- Au3Pd (P63/mmc): MACE-MPA-0 (machine-learned potential) V/N 17.4 Å³/atom
- Ba2MnTeO6 (Fm-3m), biaxial ε_∥ = -0.75%, (001) plane: hybrid DFT (HSE06) (remark: not the ground state) V/N 13.8 Å³/atom [measured: unstrained Ba2MnTeO6 (Fm-3m): volume 13.82 Å³/atom (2 K, diffraction)]
- CuAg2C3N3SeS2 (Cm): DFT-PBEsol V/N 20.7 Å³/atom
- Ga2SbP (I-42d): DFT-PBEsol V/N 23.9 Å³/atom
- NiMn (R-3m): DFT (LDA) V/N 10.0 Å³/atom [measured: NiMn (P4/mmm): volume 11.89 Å³/atom (diffraction)]
- half-Heusler ZrCoBi: DFT (LDA) V/N 18.9 Å³/atom
- quartz-type germanium(IV) oxide, -1.6% [1-100] uniaxial strain: DFT-PBEsol V/N 13.5 Å³/atom [measured: unstrained GeO2 (P3221): volume 13.53 Å³/atom (diffraction)]
- half-Heusler ScRhTe: DFT (r2SCAN) V/N 20.6 Å³/atom